crystal & symmetry & system & theory & remark & result & lab value \\
\hline
tristrontium dibismuthide & R-3c & neutral v$_{Bi}$ center, periodic cell with 30 atoms & DSH & - & calculated widest gap near the Fermi level 0.570 eV; calculated gap between filled and empty levels 0.000 eV; net spin moment of the cell 1 μB; largest spin moment on one atom 0.031 μB & - \\
layered LiRhO2 & R-3m & neutral Rh vacancy, 28-atom cell & HSE06 & - & calculated widest gap near the Fermi level 1.879 eV; calculated gap between filled and empty levels 0.952 eV; net spin moment of the cell 3 μB; largest spin moment on one atom 0.266 μB & - \\
powellite (calcium molybdenum oxide) & - & - & LDA & - & calculated widest gap near the Fermi level 3.324 eV; calculated gap between filled and empty levels 3.324 eV & band gap = 3.79 eV (tetragonal scheelite, powder, UV-vis diffuse reflectance) \\
Al$_{7}$As$_{4}$InP$_{4}$ & Pm & - & PBEsol & - & calculated widest gap near the Fermi level 1.506 eV; calculated gap between filled and empty levels 1.506 eV & - \\
CsKSnZn & Amm2 & - & EV93 & - & calculated widest gap near the Fermi level 0.580 eV; calculated gap between filled and empty levels 0.580 eV & - \\
BiCs$_{2}$LaSe$_{4}$ & P2/m & Ge$_{Bi}$ center, substitution level 1/4 & RS-DDH & - & calculated widest gap near the Fermi level 1.377 eV; calculated gap between filled and empty levels 0.680 eV; net spin moment of the cell 1 μB; largest spin moment on one atom 0.148 μB & - \\
BiSe$_{3}$Si & R-3 & - & HISS & - & calculated widest gap near the Fermi level 1.545 eV; calculated gap between filled and empty levels 1.545 eV & - \\
Cd$_{3}$HgTe$_{6}$Zn$_{2}$ & P1 & neutral v$_{Te}$ center (site 6 of 6), periodic cell with 36 atoms & DD-PBE0 & - & calculated widest gap near the Fermi level 1.408 eV; calculated gap between filled and empty levels 1.408 eV & - \\
F$_{2}$N$_{2}$Zn & C2/m & C$_{N}$ center, substitution level 1/14 & rVV10 & - & calculated widest gap near the Fermi level 3.506 eV; calculated gap between filled and empty levels 0.871 eV & - \\
W2Se3Te & Pmm2 & V substituting for W (site 1 of 4), 1 in 8 & LDA & - & calculated widest gap near the Fermi level 0.741 eV; calculated gap between filled and empty levels 0.000 eV & - \\
stannite copper iron tin sulphide & - & Mn$_{Cu}$ center, substitution level 1/8 & HSE06 & not the ground state; doubtful: the moment doesn't fit the electron count, so bands are partly filled on this k-mesh & calculated widest gap near the Fermi level 0.996 eV; calculated gap between filled and empty levels 0.000 eV; net spin moment of the cell 20.75 μB; largest spin moment on one atom 4.459 μB & undoped Cu2FeSnS4 (I-42m): band gap = 1.52 eV (powder, flower-like particles, microwave synthesis) \\
AgCNO & P2$_{1}$/m & Pd$_{Ag}$ center, substitution level 1/8 & PBEsol0 & doubtful & calculated widest gap near the Fermi level 2.762 eV & - \\
AsSr & Immm & neutral v$_{As}$ center, periodic cell with 32 atoms & HSE06 & - & calculated widest gap near the Fermi level 0.512 eV; calculated gap between filled and empty levels 0.000 eV & - \\
galena (lead sulphide) & Fm-3m & Sn$_{Pb}$ center, 6.25% Sn doping & HSE06 & doubtful: the cell, or its vacuum, may be too small for this result & calculated widest gap near the Fermi level 0.598 eV; calculated gap between filled and empty levels 0.598 eV & undoped PbS (Fm-3m): band gap = 0.41 eV (powder, diffuse reflectance) \\
YInAl6N8 & Pm & neutral N vacancy (site 7 of 8), 32-atom cell & PBEsol & - & calculated widest gap near the Fermi level 1.279 eV; calculated gap between filled and empty levels 0.000 eV & - \\
strontium tungsten oxide & C2/c & Fe$_{W}$ center, substitution level 1/4 & GW (G₀W₀@r2SCAN) & - & calculated widest gap near the Fermi level 4.059 eV; calculated gap between filled and empty levels 4.059 eV & - \\
GaAl2N3 & P4/nmm & P substituting for N (next to 5 Al and 1 Ga), 1 in 24 & r2SCAN & - & calculated widest gap near the Fermi level 1.790 eV; calculated gap between filled and empty levels 1.790 eV & GaAl2N3 (alloy, P63mc): band gap = 4.87 eV (film, optical transmittance and reflectance) \\
CZSiS & Pmn2$_{1}$ & I$_{S}$ center (site 1 of 3), 3.12% I doping & HSE06 & - & calculated widest gap near the Fermi level 1.506 eV; calculated gap between filled and empty levels 0.933 eV; net spin moment of the cell 1 μB; largest spin moment on one atom 0.257 μB & undoped Cu2ZnSiS4 (wurtz-stannite, Pmn21): band gap = 2.97 eV (300 K, indirect) \\
stannite-type copper cadmium tin selenide & - & Mn$_{Cu}$ center, 25% Mn doping & HISS & doubtful: the moment doesn't fit the electron count, so bands are partly filled on this k-mesh & calculated widest gap near the Fermi level 0.825 eV; calculated gap between filled and empty levels 0.000 eV; net spin moment of the cell 4.75 μB; largest spin moment on one atom 4.581 μB & undoped Cu2CdSnSe4 (tetragonal, I-42m): band gap = 0.96 eV \\
monoclinic Ba$_{2}$CoO$_{7}$Si$_{2}$ & - & neutral H$_{i}$ center, periodic cell with 24 atoms & HSE06 & - & calculated widest gap near the Fermi level 2.356 eV; calculated gap between filled and empty levels 2.356 eV; net spin moment of the cell 5 μB; largest spin moment on one atom 2.613 μB & - \\
Al$_{2}$In$_{4}$NP$_{5}$ & Pm & Ge$_{Al}$ center (site 2 of 2), substitution level 1/4 & HSE06 & - & calculated widest gap near the Fermi level 0.261 eV; calculated gap between filled and empty levels 0.000 eV & - \\
double perovskite Sr2AlTaO6 & Fm-3m & Cu substituting for Ta, 25% Cu & PBEsol & - & calculated widest gap near the Fermi level 3.451 eV; calculated gap between filled and empty levels 0.000 eV & - \\
MgAl2Se4 & I-42m & Te substituting for Se, 1 in 20 & HSE06 & - & calculated widest gap near the Fermi level 2.790 eV; calculated gap between filled and empty levels 2.790 eV & - \\
HfO$_{4}$V & P2/c & - & HSE06 & doubtful & calculated widest gap near the Fermi level 2.494 eV & - \\